First-principles data

We ran DFT (PBEsol) on MgHg$_3$SeTe$_3$ (P4/mmm, #123) and found that its volume is 25.9 Å^3/atom.
We ran DFT (PBE) on CaTi$_2$O$_5$ (Pmmn, #59) and found that its volume is 13.4 Å^3/atom.
We ran AM05 on TiPdZn$_2$ (Fm-3m, #225) (under uniaxial strain of +1.6% in the [110] direction) and found that its volume is 13.9 Å^3/atom.
When CoNi$_7$Si$_3$Ge (Pm, #6) (under uniaxial strain of -1.2% in the [001] direction) is calculated with DFT (PBEsol), the volume is 10.7 Å^3/atom.
When Cu$_5$NiSn$_2$ (Amm2, #38) (-2% (010) biaxial strain) is calculated with PET-OMat-S (machine-learned potential), the volume is 13.9 Å^3/atom.
When CdMnS$_2$ (P3m1, #156) is calculated with DFT (PBEsol) (remark: not the ground state), the volume is 22.9 Å^3/atom.
When ScBN$_2$ (P4/mmm, #123) is calculated with rSCAN, the volume is 9.3 Å^3/atom.
We ran DFT (PBEsol) on K2NiCl4 (P4/mmm) and found that its volume is 27.8 Å^3/atom.
We ran DFT (PBE) on YAl$_3$N$_4$ (C2/m, #12) and found that its volume is 10.2 Å^3/atom.
We ran DFT (r2SCAN) on Sc3YN (Pm-3m) and found that its volume is 20.1 Å^3/atom.
We ran PET-OMat-S (machine-learned potential) on RuCo5 (C2/m) and found that its volume is 11.4 Å^3/atom.
When AgCuAl$_2$ (Pmm2, #25) is calculated with DFT (r2SCAN), the volume is 14.9 Å^3/atom.
We ran DFT (PBEsol) on Mn$_2$FeTe$_3$ (R-3c, #167) (remark: doubtful) and found that its volume is 19.0 Å^3/atom.
When technetium mononitride (P6$_3$/mmc, #194) (-1.2% (0001) biaxial strain) is calculated with DFT (PBE), the volume is 9.6 Å^3/atom.
We ran PBE+U on Ag$_2$VAlO$_4$ (Imma, #74) and found that its volume is 11.3 Å^3/atom.
When α-cadmium sulphate is calculated with DFT (PBEsol), the volume is 12.3 Å^3/atom. As measured, CdSO4 (Pmn21) has a volume of 12.12 Å³/atom (diffraction).
We ran PBE+D3(BJ) on In3GaTe4 (P3m1) (+1% biaxial strain in the (0001) plane) and found that its volume is 34.4 Å^3/atom.
When AgCuO (Cmme) is calculated with DFT (LDA), the volume is 14.0 Å^3/atom.
When SnGe$_2$Si$_3$N$_8$ (C2, #5) (-2.4% (001) biaxial strain) is calculated with DFT (r2SCAN), the volume is 10.6 Å^3/atom.
When rutile-type iron(II) fluoride is calculated with CHGNet 0.3.0 (machine-learned potential), the volume is 12.8 Å^3/atom. Experiment gives it a volume of 12.17 Å³/atom (diffraction).
When Ag3Au5 (I4/mmm) (-1% biaxial strain in the (110) plane) is calculated with DFT (PBEsol), the volume is 16.7 Å^3/atom.
When Fe3Co5 (Amm2) (-1.2% biaxial strain in the (001) plane) is calculated with MEAM (force field), the volume is 11.3 Å^3/atom.
We ran PET-OMAD-S (machine-learned potential) on InGaB$_2$N$_4$ (R3m, #160) and found that its volume is 9.4 Å^3/atom.
We ran DFT (r2SCAN) on Ba$_2$SrTi$_3$O$_9$ (Cmmm, #65) (under uniaxial strain of +2.4% in the [100] direction) and found that its volume is 12.7 Å^3/atom.
We ran DFT (PBE) on magnesium hafnate (R-3, #148) and found that its volume is 11.7 Å^3/atom.
We ran DFT (PBE) on Co$_2$Ni$_3$Si$_{10}$ (I4/mmm, #139) (-0.75% (001) biaxial strain) and found that its volume is 12.9 Å^3/atom.
We ran PET-OMat-S (machine-learned potential) on In$_2$Al$_5$As$_5$Sb$_2$ (R3m, #160) (+1% (0001) biaxial strain) and found that its volume is 27.4 Å^3/atom.
We ran PET-MAD-S 1.6+D3(BJ) (machine-learned potential) on hafnium titanate (P2$_1$, #4) (under uniaxial strain of -0.5% in the [100] direction) and found that its volume is 10.5 Å^3/atom.
When ZrGeSi$_2$O$_8$ (C2, #5) (C2 configuration, 100% heteroatomic pairs) is calculated with rigid-ion Morse (force field), the volume is 16.1 Å^3/atom.
When ZnSn$_3$O$_4$ (P4mm, #99) (under an applied pressure of 3 GPa) is calculated with MACE-MPA-0 (machine-learned potential), the volume is 17.5 Å^3/atom.
When 4H-silicon carbide (at 12 GPa, starting from the P63mc structure (form 1)) is calculated with AM05, the volume is 9.9 Å^3/atom. In the lab, SiC (R3m) at ambient pressure shows a volume of 10.36 Å³/atom (diffraction).
When NaLaPd$_{10}$ (P6/mmm, #191) is calculated with PET-OMat-S (machine-learned potential), the volume is 18.5 Å^3/atom.